Calculated properties

At the r²SCAN level, YOF (P4222, No. 93) shows a mean atomic volume of 13.2 Å³ per atom. Experimentally, YOF (R-3m) has a volume of 13.10 Å³/atom (diffraction).